hybrid DFT (HSE06) run on Sr2Mn3As2O2 (I4/mmm, tetragonal) finished: near-Fermi-level density of states (DOS, window half-width ≈ 0.2 eV) = 0.294 states/eV per atom, spin polarization around the Fermi energy = -19.66 %, max. atomic spin moment ms = 3.865 μ_B; vs lab value: ordered moment = 3.4 μB (for Mn, 4 K, neutron powder diffraction)
HSE12s run on Rh2Pt(100) surface (Pnma, orthorhombic), 8.1 Å thick layer finished: near-Fermi-level density of states (DOS, window half-width ≈ 0.2 eV) = 0.912 states/eV per atom
DFT (LDA) run on TiIr2 (Cmmm), (100) surface, 3.8 Å film finished: near-Fermi-level density of states (DOS, window half-width ≈ 0.2 eV) = 1.388 states/eV per atom
DFT (PBEsol) run on CeCu2Si2, (100)-oriented slab, ~8 Å thick, outermost Ce replaced by Y finished: near-Fermi-level density of states (DOS, window half-width ≈ 0.2 eV) = 0.920 states/eV per atom
DFT (PBEsol) run on RhSn2(101) surface (I4/mcm, tetragonal), 6.4 Å thick layer finished: near-Fermi-level density of states (DOS, window half-width ≈ 0.2 eV) = 0.485 states/eV per atom
DFT (r2SCAN) run on La2AgSi2 (C2/m, monoclinic) finished: near-Fermi-level density of states (DOS, window half-width ≈ 0.2 eV) = 0.545 states/eV per atom
HSE12s run on Y2Ni2Ga (Immm) finished: near-Fermi-level density of states (DOS, window half-width ≈ 0.2 eV) = 0.448 states/eV per atom
DFT (r2SCAN) run on RuPt2 (I4/mmm) finished: near-Fermi-level density of states (DOS, window half-width ≈ 0.2 eV) = 1.377 states/eV per atom, average vF = 4.042 10⁵ m/s
BEEF-vdW run on DyAgSn (P63mc, hexagonal) (remark: doubtful) finished: near-Fermi-level density of states (DOS, window half-width ≈ 0.2 eV) = 1.844 states/eV per atom
DFT (r2SCAN) run on V7Ge (I4/mmm), (100) surface, 8.4 Å film finished: near-Fermi-level density of states (DOS, window half-width ≈ 0.2 eV) = 1.210 states/eV per atom
DFT (PBEsol) run on HfNbSn (I4/mmm) finished: near-Fermi-level density of states (DOS, window half-width ≈ 0.2 eV) = 0.510 states/eV per atom, polycrystalline shear modulus in the Voigt-Reuss-Hill approximation = 37.83 GPa, E_VRH = 103.9 GPa, C11 = 153.2 GPa, C12 = 140.6 GPa, C13 = 100.3 GPa
rev-vdW-DF2 run on CaPtPdIn(110) surface (F-43m, cubic), 9.4 Å thick layer finished: near-Fermi-level density of states (DOS, window half-width ≈ 0.2 eV) = 0.347 states/eV per atom
DFT (PBEsol) run on Ba6Pd2Zn (P-31m), (11-20) surface, 15.7 Å film finished: near-Fermi-level density of states (DOS, window half-width ≈ 0.2 eV) = 0.696 states/eV per atom
r²SCAN+rVV10 run on Sr2Ni3(10-10) surface (P-3m1, trigonal), 7.0 Å thick layer finished: near-Fermi-level density of states (DOS, window half-width ≈ 0.2 eV) = 0.759 states/eV per atom, spin polarization around the Fermi energy = -39.63 %, max. atomic spin moment ms = 0.671 μ_B
HSE12s run on Co2AgCu (R3m, rhombohedral) finished: near-Fermi-level density of states (DOS, window half-width ≈ 0.2 eV) = 0.260 states/eV per atom, spin polarization around the Fermi energy = -20.00 %, max. atomic spin moment ms = 2.283 μ_B
DFT (r2SCAN) run on Cu2HgSiSe2Te2(110) surface (Fmm2, orthorhombic), 11.8 Å thick layer finished: near-Fermi-level density of states (DOS, window half-width ≈ 0.2 eV) = 0.605 states/eV per atom
r²SCAN+SOC run on Hf2AgCu(110) surface (P4mm, tetragonal), 7.0 Å thick layer finished: near-Fermi-level density of states (DOS, window half-width ≈ 0.2 eV) = 0.730 states/eV per atom
DFT (r2SCAN) run on La6PS5(010) surface (C2/m, monoclinic), 12.4 Å thick layer (remark: doubtful) finished: near-Fermi-level density of states (DOS, window half-width ≈ 0.2 eV) = 0.405 states/eV per atom
BEEF-vdW run on TaMo5 (P-3m1) finished: near-Fermi-level density of states (DOS, window half-width ≈ 0.2 eV) = 0.547 states/eV per atom
HISS run on Sc3ZnN (Cmcm), (110) surface, 9.4 Å film finished: near-Fermi-level density of states (DOS, window half-width ≈ 0.2 eV) = 0.531 states/eV per atom
hybrid DFT (HSE06) run on Co2PdNi(100) surface (I-4m2, tetragonal), 3.6 Å thick layer (remark: doubtful: the cells may be in different spin or electronic states, so their differences needn't come from the stated change) finished: near-Fermi-level density of states (DOS, window half-width ≈ 0.2 eV) = 0.229 states/eV per atom, spin polarization around the Fermi energy = -10.88 %, max. atomic spin moment ms = 2.324 μ_B
hybrid DFT (HSE06) run on Ba2Mg6In(100) surface (C2/m, monoclinic), 15.9 Å thick layer (remark: doubtful) finished: near-Fermi-level density of states (DOS, window half-width ≈ 0.2 eV) = 0.479 states/eV per atom
DFT (PBEsol) run on Ni3Sn-type La3Al finished: near-Fermi-level density of states (DOS, window half-width ≈ 0.2 eV) = 1.160 states/eV per atom
DFT (r2SCAN) run on Co3PtNi2, (001)-oriented slab, ~10 Å thick, outermost Co replaced by Ru (remark: doubtful) finished: near-Fermi-level density of states (DOS, window half-width ≈ 0.2 eV) = 0.820 states/eV per atom
DFT (PBEsol) run on Ti8Ta6Al(0001) surface (R-3, rhombohedral), 11.2 Å thick layer finished: near-Fermi-level density of states (DOS, window half-width ≈ 0.2 eV) = 1.435 states/eV per atom
DFT (r2SCAN) run on Ti5Ta(10-10) surface (P-62m, hexagonal), 17.4 Å thick layer finished: near-Fermi-level density of states (DOS, window half-width ≈ 0.2 eV) = 1.235 states/eV per atom
DFT (r2SCAN) run on BaCo2N2, (101) film, about 8 Å thick (on the ordered crystal's own axes) finished: near-Fermi-level density of states (DOS, window half-width ≈ 0.2 eV) = 0.439 states/eV per atom
HSEsol run on Ti2Pt2In (P4/mbm, tetragonal) finished: near-Fermi-level density of states (DOS, window half-width ≈ 0.2 eV) = 0.367 states/eV per atom
DFT (r2SCAN) run on Pd8As2P(100) surface (C2/m, monoclinic), 20.2 Å thick layer finished: near-Fermi-level density of states (DOS, window half-width ≈ 0.2 eV) = 0.378 states/eV per atom
DFT (r2SCAN) run on Fe2CuAl3, (110)-oriented slab, ~8 Å thick, outermost Cu replaced by Mn finished: near-Fermi-level density of states (DOS, window half-width ≈ 0.2 eV) = 0.458 states/eV per atom, spin polarization around the Fermi energy = -32.33 %, max. atomic spin moment ms = 3.677 μ_B
hybrid DFT (HSE06) run on Zr4N5 (I4/m), (100) surface, 14.4 Å film finished: near-Fermi-level density of states (DOS, window half-width ≈ 0.2 eV) = 0.142 states/eV per atom
hybrid DFT (HSE06) run on Zr3AlN, (110)-oriented slab, ~10 Å thick, outermost Al replaced by Zn finished: near-Fermi-level density of states (DOS, window half-width ≈ 0.2 eV) = 0.579 states/eV per atom